| crystal | space group | case | measured | method | remark | calculated electronic band gap [eV] |
|---|---|---|---|---|---|---|
| ordered GeS₀.₅Se₀.₂₅Te₀.₂₅ | Pm | (001) plane strained biaxially by +2%, remaining dimensions unchanged | - | LDA | - | 0.39 |
| YGaAl2N4 | P3m1 | on the lattice of InGaAl2N4 | - | GW (G0W0 from PBE) | - | 2.98 |
| Cd5S4Se | I4/mmm | - | - | PW91 | - | 0.00 |
| Sb₂GaAs₃ | Imm2 | at the lattice parameters of In₂GaAs₃ | - | PBE | - | 0.00 |
| Pb₃Ge₂Se₅ | R3̄m | under 1.5 GPa pressure | Pb0.6Ge0.4Se (alloy, Fm-3m) at ambient pressure: band gap 0.4 eV (295 K, optical absorption edge) | PBEsol | - | 0.00 |
| LaBi₂FeO₆ | R3 | - | - | PBE | - | 1.10 |
| ZnSO₄ (zinc sulphate) | F4̄3m | under 6 GPa pressure | - | GW (G0W0 from PBE) | - | 8.36 |
| Ga₂InP₂As | P3m1 | under 6 GPa pressure | - | PBE0@PBE | - | 2.02 |
| spinel CuIn₅S₈ | - | - | CuIn5S8 (alloy, Fd-3m): band gap 1.35 eV (0 K, intrinsic resistivity and Hall effect) | PBE | doubtful: the gap is so narrow that the bands may be crossed or inverted | 0.12 |
| Mg₃Y₂As₄ | P4̄3m | - | - | HSE06@PBE | - | 1.98 |
| MgSiO₃ (magnesium metasilicate) | C2/m | ε = +2.25% along [010], all other strain components zero | unstrained MgSiO3 (enstatite, Pbca): band gap 8.8 eV (300 K, normal-incidence specular reflectance) | HSE06@PBE | - | 6.03 |
| HfTe₂ (hafnium ditelluride) | P3̄m1 | uniaxially strained by -1.2% along [0001] | - | PBE+D3(BJ) | - | 0.00 |